TaW3Cu2 [Cmmm], -3% uniaxial strain along [010]; hybrid DFT (HSE06); calculated band gap 0.00 eV
GeMgS3 [Pnma]; DFT (r2SCAN); formation energy -0.65 eV/atom
AsFBr2 [Cm]; r2SCAN+D3(BJ); lowest optical phonon at the zone centre (negative if imaginary) 32.34 cm⁻¹
IrNaS2 [P-3m1]; DFT (r2SCAN); elastic constant C13 40.47 GPa; elastic constant C33 102.3 GPa; elastic constant C44 31.26 GPa; Poisson's ratio (Hill average) 0.266; longitudinal speed of sound in a polycrystal 4.656 km/s; transverse speed of sound in a polycrystal 2.629 km/s
AlAs4B3 [R3m], +1% uniaxial deformation along [1-100]; DFT (r2SCAN); energy relative to the unstrained cell 1.071 meV/atom; uniaxial stress, positive in tension 2.199 GPa
Cs2I6Mo [P-3m1]; SevenNet-0 (machine-learned potential); volume 48.2 Å³/atom
PtN2O2 [R-3m], -1.2% uniaxial strain along [1-100]; r2SCAN+D3(BJ); volume 13.4 Å³/atom
La6IrO12 [R-3], +2% biaxial strain in the (0001) plane; hybrid DFT (HSE06) (remark: doubtful: the run may have ended in a false, metastable or unconverged electronic or spin state); largest spin moment on one atom 0.627 μB; median energy of the optical transitions 6.367 eV
In2MnZnF6 [Fm-3m], -1% uniaxial strain along [110]; hybrid DFT (HSE06); net magnetic moment 0.50 μB/atom
disodium oxide [P42/mnm]; DFT (r2SCAN); volume 16.4 Å³/atom; vs measured: Na2O (Fm-3m): volume 14.25 Å³/atom (diffraction)
Be2STe3Zn2 [Pmm2], under an applied pressure of 1 GPa; DFT (r2SCAN); onset of strong absorption (10 per μm) 3.317 eV; reflectance at 589 nm 23.74 %; refractive index at 589 nm 2.900; extinction coefficient at 589 nm 0.009; refractive index at 193 nm 2.100; extinction coefficient at 193 nm 2.640
O3PbZn2 [Immm], same cell size and shape as BaZn2O3; DFT (r2SCAN); bulk modulus 110 GPa
Ca2LaNbO6 [C2/m]; DFT (r2SCAN); hole mass (harmonic mean over directions) 2.320 m_e
Bi4Lu5Sb [I4/m]; MACE-MPA-0 (machine-learned potential); shear modulus (Hill average) 30.38 GPa; Young's modulus (Hill average) 77.26 GPa; elastic constant C11 116.7 GPa; elastic constant C12 32.24 GPa; elastic constant C13 20.11 GPa; elastic constant C33 129.3 GPa
TiMn4Al [F-43m], -3% biaxial strain in the (111) plane; DFT (r2SCAN); density of states within about 0.2 eV of the Fermi level 1.111 states/eV per atom; energy relative to the unstrained cell 26.13 meV/atom; mean in-plane stress, positive in tension -11.94 GPa
AgGa3PdRhY3 [P-6]; v2-sregTM; density of states within about 0.2 eV of the Fermi level 0.806 states/eV per atom
Fe2Ga4NiY [R-3m]; DFT (PBEsol) (remark: doubtful: two programs disagree under PBEsol); net magnetic moment 0.06 μB/atom
PbPdS2Te [C2/m]; hybrid DFT (HSE06); calculated band gap 0.79 eV
BeHgPbSe4 [Aem2]; TM (remark: doubtful: it includes the strain energy of another functional's geometry); energy relative to the I-4 order 29.27 meV/atom
Au2CuZn [P4/mmm]; r2SCAN+D3(BJ) (remark: doubtful); mean Fermi velocity 12.17 10⁵ m/s
Nb4CrOsB4 [P4/m]; hybrid DFT (HSE06); density of states within about 0.2 eV of the Fermi level 0.331 states/eV per atom
Al4CoIrRh [Amm2], biaxial ε∥ = -1%, (001) plane; r2SCAN+rVV10; volume 13.8 Å³/atom
Cu2LiSc2 [I4/mmm]; DFT (r2SCAN); density of states within about 0.2 eV of the Fermi level 0.427 states/eV per atom; shear modulus (Hill average) 32.06 GPa; Young's modulus (Hill average) 80.54 GPa; elastic constant C11 96.67 GPa; elastic constant C12 48.55 GPa; elastic constant C13 39.57 GPa
In2NiYb [Cmcm]; DFT (r2SCAN); lattice constant a 4.280 Å; lattice constant b 10.29 Å; lattice constant c 7.531 Å; density 9.244 g/cm³; mean distance to the nearest neighbour 2.714 Å; vs measured: a = 4.307, b = 10.33, c = 7.581 Å (diffraction, on the paper's own axes)